| Compound | Space group | Case | Method | Remark | Result | lab value |
|---|---|---|---|---|---|---|
| Sb2MnFeO6 | R3 | - | GGA-PBE | doubtful: it includes the strain energy of another functional's geometry | formation energy from the elements -1.21 eV per atom | - |
| Mg2GeTiO6 | Cc | in the Mg2GeSiO6 lattice | LDA | doubtful | electron effective mass m* 1.00 m_0 | - |
| Si8CGe7 | Amm2 | uniaxially strained by +2% along [100], zero transverse strain | r²SCAN | - | mean nearest-neighbor separation 2.282 Å; distance from silicon to the closest atom in its first coordination shell 1.942 Å; maximum first-shell bond length around silicon 2.426 Å | - |
| tungstia | P4/nmm | uniaxial strain ε = +2.25% along [001] | PET-OMat-S (machine-learned potential) | - | average volume per atom 14.5 Å³ per atom | unstrained WO3 (P4/nmm): volume 13.83 Å³/atom (diffraction) |
| hexagonal La2O3 | P-3m1 | +0.75% biaxial strain in the (0001) plane | GGA-PBEsol | - | E_strained − E_unstrained 1.204 meV/atom; avg. in-plane stress (+ = tension) 1.709 GPa | - |
| As4Se4BrClI2 | - | 2D form, +2.25% uniaxial strain along the shortest lattice vector | GGA-PBEsol | - | unit-cell edge length a 3.904 Å; unit-cell edge length b 9.689 Å; mean nearest-neighbor separation 2.557 Å; thickness excluding van der Waals radii 6.962 Å; distance from selenium to the closest atom in its first coordination shell 2.417 Å; maximum first-shell bond length around selenium 2.663 Å | - |
| strontium titanium trioxide | R3m | ε_biax = +2.25% in the (11-20) plane | LDA | - | avg. in-plane stress (+ = tension) 6.993 GPa | - |
| PtAgSn2 | P-3m1 | in the PtCuSn2 lattice | GGA-PBE | without LO-TO splitting | highest phonon wavenumber at q = 0 (without LO–TO splitting) 248 cm-1 | - |
| TaNbC2 | P3m1 | - | PET-OMat-S (machine-learned potential) | - | energy difference ΔE with respect to the P-3m1 phase -3.62 meV/atom | - |
| η2-AlCu | C2/m | +2.4% biaxial strain in the (100) plane, other dimensions held | GGA-PBE | doubtful | E_strained − E_unstrained 12.88 meV/atom | - |
| Mg2Zn2S3Se | P3m1 | ε_biax = -1.6% in the (0001) plane | GGA-PBEsol | - | lowest zone-centre optic mode frequency (negative when imaginary) 44.82 cm-1; mean electronic dielectric constant ε∞ 5.279; long-wavelength index of refraction (isotropic average) 2.298 | - |
| Mo2SSe2Te | Pm | uniaxial strain ε = -2% along [010] | rev-vdW-DF2 | - | theoretical energy band gap 0.63 eV | - |
| In3GaP4 | Cm | - | GGA-PBEsol | - | theoretical minimum direct band gap 0.650 eV | In0.75Ga0.25P (P63mc): band gap 1.6 eV (nanostructure, 10 K, photoluminescence assigned to band-to-band emission) |
| Ba4Y2ScAlSe10 | Cm | - | PET-OMat-S (machine-learned potential) | without LO-TO splitting | highest phonon wavenumber at q = 0 (without LO–TO splitting) 387 cm-1 | - |
| 3C-carborundum | F-43m | ε_biax = +1% in the (001) plane | PET-OMat-S (machine-learned potential) | without LO-TO splitting | highest phonon wavenumber at q = 0 (without LO–TO splitting) 766 cm-1 | unstrained SiC (3C (zinc blende), F-43m): highest zone-centre phonon 797.5 cm⁻¹ (292 K, FTIR reflectance) |
| zinc-blende CdSe | F-43m | - | MACE-MPA-0+D3(BJ) (machine-learned potential) | - | average volume per atom 28.9 Å³ per atom | CdSe (P63mc): volume 28.05 Å³/atom (diffraction) |
| w-indium mononitride | - | - | r²SCAN | - | density 6.860 g cm⁻³; mean nearest-neighbor separation 2.161 Å; unit-cell edge length a 3.548 Å; unit-cell parameter c 5.721 Å; ⟨d⟩ from the In site to its 4 NNs 2.164 Å | density 6.88 g/cm³ (wurtzite, 300 K), a = 3.54, c = 5.71 Å (wurtzite) |
| CdCoF4 | P4/mmm | - | LDA | - | formation energy from the elements -1.97 eV per atom | - |
| SrCaAsI | Pmm2 | +1% biaxial strain in the (001) plane | LAK | - | electron effective mass m* 0.32 m_0 | - |
| Hf3Zr2N5 | R-3m | ε_biax = -2.25% in the (0001) plane | GGA-PBEsol | - | unit-cell edge length a 3.120 Å; unit-cell parameter c 39.97 Å; density 11.65 g cm⁻³; mean nearest-neighbor separation 2.222 Å; distance from zirconium to the closest atom in its first coordination shell 2.275 Å; maximum first-shell bond length around zirconium 2.279 Å | - |
| Mg2H2O3 | - | 2D form, isotropic in-plane strain of +1.5% | GGA-PBE | - | E_strained − E_unstrained 2.863 meV/atom; average in-plane stress (tensile positive) 2.555 N/m | - |
| TaNbCo6 | P4/mmm | - | GGA-PBEsol | - | density of electronic states g(E) within roughly 0.2 eV on either side of the Fermi level 0.988 states/eV per atom | - |
| NaBa3BiO6 | R-3c | uniaxial strain ε = +2% along [1-100] | LDA | - | unit-cell parameter c 11.96 Å; density 6.633 g cm⁻³; mean nearest-neighbor separation 2.284 Å; distance from sodium to the closest atom in its first coordination shell 2.441 Å; maximum first-shell bond length around sodium 2.473 Å; mean ε_trans -0.563 % | - |
| PtPdSi2 | Pmc21 | (010) biaxial strain, ε∥ = +3.6%, ε⊥ = 0 | MACE-MPA-0 (machine-learned potential) | - | E_strained − E_unstrained 36.98 meV/atom; avg. in-plane stress (+ = tension) 9.921 GPa | - |
| NbTiGa6 | C2/m | - | PET-MAD-S 1.6 (machine-learned potential) | - | average volume per atom 15.5 Å³ per atom | - |
| NaMnZr2F11 | C2/m | - | PBE+U | - | magnetic moment 0.33 μB/atom | - |
| CdMnO2 | C2/m | uniaxially strained by +1.6% along [100], zero transverse strain | GGA-PBE | - | mean nearest-neighbor separation 2.246 Å; distance from cadmium to the closest atom in its first coordination shell 2.405 Å; maximum first-shell bond length around cadmium 2.420 Å | - |
| GeSc2Te4 | R3m | - | PET-MAD-S 1.6 (machine-learned potential) | doubtful: it includes the strain energy of another functional's geometry | formation energy from the elements -1.00 eV per atom | - |
| MgHgS2 | P-4m2 | ε_biax = -1.2% in the (001) plane | GGA-PBEsol | - | unit-cell edge length a 4.064 Å; unit-cell parameter c 5.760 Å; density 5.046 g cm⁻³; mean nearest-neighbor separation 2.467 Å; distance from magnesium to the closest atom in its first coordination shell 2.442 Å; maximum first-shell bond length around magnesium 2.442 Å | - |
| bismuth(III) chloride | - | 2D form, in-plane uniaxial ε = -1.6%, ⊥ shortest lattice translation | GGA-PBE | - | E_vac − E_VBM 7.78 eV | - |
| AuAgTe4 | P2/c | -4.5% biaxial strain in the (100) plane | GGA-PBEsol | - | average volume per atom 25.0 Å³ per atom | unstrained AuAgTe4 (P2/c): volume 27.76 Å³/atom (diffraction) |
| TiTaGe2 | Pmm2 | - | MACE-MPA-0 (machine-learned potential) | - | shear modulus (VRH average) 44.61 GPa; E_Hill 121.7 GPa; Poisson's ratio from the Hill-averaged bulk and shear moduli 0.364; longitudinal wave velocity of the polycrystalline aggregate 4.691 km/s; isotropic aggregate VS 2.169 km/s; Debye characteristic temperature from elastic data 286.4 K | - |